Compound  Symmetry  Case  lab value  Theory  Remark  Result
P₂PbRb₄  R3̄m  -  -  LDA  -  bulk modulus 16 GPa
AuCaCuLa  Amm2  -  -  HSE12s  -  cell volume per atom 26.5 Å3/atom
BaZn  Cmcm  -  -  BEEF-vdW  -  formation enthalpy -0.22 eV atom⁻¹
KMgSb  P4/nmm  -  -  HSE12  -  calculated smallest valence-to-conduction band gap at the same k-point 2.087 eV
marcasite FeS2  Pnnm  +1.5% biaxial strain in the (001) plane  unstrained FeS2 (Pnnm): highest zone-centre phonon = 455 cm⁻¹ (Raman scattering)  PBEsol  without LO-TO splitting  highest phonon wavenumber at q = 0 (without LO–TO splitting) 462 cm-1
RuIr5  Cmmm  +2% biaxial strain in the (001) plane  -  PBEsol  -  calculated energy band gap 0.00 eV
BrCClN₂Sr₂  Cm  -  -  MACE-MPA-0 (machine-learned potential)  -  min. optical phonon freq. at Γ (imag. as negative) 77.31 cm-1
BaAu2P2  I4/mmm  -  -  r2SCAN  without LO-TO splitting  highest phonon wavenumber at q = 0 (without LO–TO splitting) 340 cm-1
MgVO2  C2/m  -1% uniaxial strain along [100]  -  mBJ  -  magnetic moment per atom 0.00 μ_B/atom
BCuInRh₂  P4/mmm  -  -  MACE-MPA-0 (machine-learned potential)  -  min. optical phonon freq. at Γ (imag. as negative) 76.19 cm-1
Pd5Hg  C2/m  -  -  MACE-MPA-0 (machine-learned potential)  -  cell volume per atom 16.3 Å3/atom
AuGaYZn₂  I4̄m2  -  -  LDA  -  formation enthalpy -0.51 eV atom⁻¹
In₂N₄ScY  P4mm  -3% uniaxial deformation along [001]  -  r2SCAN  -  calculated energy band gap 0.84 eV
Cd₄Hg₃MgTe₈  P3m1  -  -  r2SCAN  -  min. optical phonon freq. at Γ (imag. as negative) 12.77 cm-1; isotropic average of the lattice thermal conductivity tensor at 300 K 1.386 W/m-K; κL perpendicular to c at 300 K 1.506 W/m-K; c-axis component of the lattice thermal conductivity tensor at 300 K 1.145 W/m-K; lattice thermal conductivity (κxx + κyy + κzz)/3 at 300 K with one isotope per element 1.396 W/m-K
BaCdSe₂  P6₃/mmc  -  -  PBEsol  -  CBM effective mass 0.14 m_e
BrI₃Rb₂Sn  Immm  in the Cs₂SnBrI₃ lattice  -  GW (G0W0 from HSE06)  -  calculated smallest valence-to-conduction band gap at the same k-point 2.209 eV
In₂MgRh₃  P3̄m1  -  -  PET-OMAD-S (machine-learned potential)  -  S-wave velocity of the polycrystalline material 2.730 km s⁻¹; Debye temperature derived from elastic moduli 362.2 K
Bi2O2Se  I4/mmm  -0.5% uniaxial strain along [100]  unstrained Bi2O2Se (tetragonal layered, I4/mmm): a = 3.88, c = 12.16 Å  r2SCAN  -  lattice parameter c 12.30 Å; ρ_calc 9.454 g cm⁻³; average nearest-neighbor distance 2.509 Å; minimum first-shell distance around O 2.313 Å; d_max from O to its first coordination shell 2.320 Å; average transverse strain 0.159 %
CHf₂N₃Zr₂  P3̄m1  -  -  PBEsol  -  electronic density of states near the Fermi level (within about 0.2 eV) 0.262 states/eV per atom; G_Hill 163.1 GPa; Young's modulus (Voigt–Reuss–Hill average) 404.7 GPa; elastic stiffness c11 506.3 GPa; elastic stiffness c12 154.1 GPa; elastic stiffness c13 113.7 GPa
CuTa₅  Cmmm  -  -  HSE06  -  calculated energy band gap 0.00 eV
Ag₃Cl₅Fr₂  C2/m  -  -  HSE06  -  cell volume per atom 31.6 Å3/atom
F₆MoSr  I4/m  +1% uniaxial deformation along [110]  -  PBEsol  -  cell volume per atom 20.7 Å3/atom
N  P6₃/mmc  at 1 GPa  N2 (Pa-3) at ambient pressure: highest zone-centre phonon = 2328 cm⁻¹ (Raman)  MACE-MPA-0+D3(BJ) (machine-learned potential)  without LO-TO splitting  highest phonon wavenumber at q = 0 (without LO–TO splitting) 2433 cm-1
CoSi  Immm  [010], [001] shear strain component = +3.38%  -  r2SCAN  -  average nearest-neighbor distance 2.279 Å; minimum first-shell distance around Si 2.279 Å; d_max from Si to its first coordination shell 2.468 Å